r2SCAN+rVV10 gives Cs3Sc2USe6 [No. 12] a calculated least direct gap of 0.09 eV and a calculated band gap with spin-orbit coupling of 0.07 eV. HSE gives Na3CdSbSe4 [No. 14] a calculated least direct gap of 2.80 eV, a calculated band gap with spin-orbit coupling of 2.53 eV and a calculated least direct gap with spin-orbit coupling of 2.72 eV. HSE gives Na4SiSe4 [No. 62] a calculated least direct gap of 3.24 eV and a calculated band gap with spin-orbit coupling of 3.23 eV. HSE gives K3Ca2NpSe6 [No. 12] a calculated least direct gap of 1.47 eV. HSE predicts that (C3H6O)(Br2) [No. 15] has a calculated least direct gap of 3.69 eV and a calculated band gap with spin-orbit coupling of 3.56 eV. Experiment gives WSeS (P3m1) an optical gap of 1.84 eV (film, 1 layer, photoluminescence band centre). Experiment gives WSeS (alloy, P63/mmc) an optical gap of 1.77 eV (1 layer, micro-photoluminescence peak). GW (G₀W₀@r2SCAN) predicts that WSeS [P-6m2] has a calculated least direct gap of 1.30 eV, a quasiparticle weight at valence top of 0.76, a quasiparticle weight at conduction bottom of 0.76, a calculated band gap with spin-orbit coupling of 1.05 eV and a calculated least direct gap with spin-orbit coupling of 1.05 eV. r2SCAN+rVV10 predicts that Na2LiSrBr5 [No. 36] has a calculated least direct gap of 4.50 eV. HSE gives ZnTi2(PO4)3 [R-3c] a calculated least direct gap of 0.47 eV. GW (G₀W₀@r2SCAN) gives LaAgOTe [P4/nmm] a calculated least direct gap of 2.63 eV, a quasiparticle weight at valence top of 0.79, a quasiparticle weight at conduction bottom of 0.80, a calculated band gap with spin-orbit coupling of 2.41 eV and a calculated least direct gap with spin-orbit coupling of 2.41 eV. HSE predicts that MnSbSe2Br [No. 62] has a calculated least direct gap of 2.28 eV and a calculated band gap with spin-orbit coupling of 1.96 eV. Experiment gives WTe2 (1T' monolayer, Pmn21) a band gap of 0.06 eV (monolayer, film, ARPES). GW (G₀W₀@r2SCAN) gives 2H-WTe2 a calculated least direct gap of 1.33 eV, a quasiparticle weight at valence top of 0.75, a quasiparticle weight at conduction bottom of 0.76, a calculated band gap with spin-orbit coupling of 1.04 eV and a calculated least direct gap with spin-orbit coupling of 1.08 eV. HSE predicts that Rb2AuBr2Cl2 [No. 2] has a calculated least direct gap of 1.60 eV and a calculated band gap with spin-orbit coupling of 1.55 eV. HSE gives Ca2MnSnCl8 [No. 10] a calculated least direct gap of 4.19 eV and a calculated band gap with spin-orbit coupling of 4.08 eV. HSE predicts that Y6CrSi2S14 [No. 1] has a calculated least direct gap of 1.73 eV. HSE gives C15H9Br3N2O2 [No. 1] a calculated least direct gap of 4.05 eV and a calculated band gap with spin-orbit coupling of 4.02 eV. r²SCAN gives Al2UO6 [No. 12] a calculated least direct gap of 2.05 eV and a calculated band gap with spin-orbit coupling of 1.67 eV. r2SCAN+U predicts that wurtzite MnO has a calculated least direct gap of 1.13 eV. HSE predicts that Li3MnO2F2 [Cmmm] has a calculated least direct gap of 4.80 eV. HSE gives C11H7Cl2NS [No. 4] a calculated least direct gap of 4.40 eV and a calculated band gap with spin-orbit coupling of 4.28 eV. r2SCAN+rVV10 predicts that Rb2TaSBr5 [No. 107] has a calculated least direct gap of 1.95 eV and a calculated band gap with spin-orbit coupling of 1.85 eV. HSE predicts that Ca2MnTcN4 [No. 59] has a calculated least direct gap of 1.21 eV. Experimentally, Si (diamond structure, Fd-3m) has a band gap of 1.12 eV. Experimentally, Si (phase not stated) has a smallest direct gap of 3.4 eV (4 K). HSE gives Si [No. 217] a calculated least direct gap of 2.03 eV and a calculated band gap with spin-orbit coupling of 1.91 eV. HSE gives LaCeAg2O2Te2 [P4mm] a calculated least direct gap of 2.37 eV. r2SCAN+rVV10 predicts that C13H11N3O2Os [No. 2] has a calculated least direct gap of 2.35 eV and a calculated band gap with spin-orbit coupling of 2.28 eV.